## PtS2, free-standing 2D crystal
PBE results
computed bandgap: 1.80 eV

## 2H-MoTe2 in P63/mmc, sheet, 2 layers
HSE06@PBE results
computed bandgap: 1.38 eV
measured: MoTe2 (1H hexagonal monolayer, P63/mmc): band gap = 1.9 eV (monolayer, film, 9 K, scanning tunneling spectroscopy)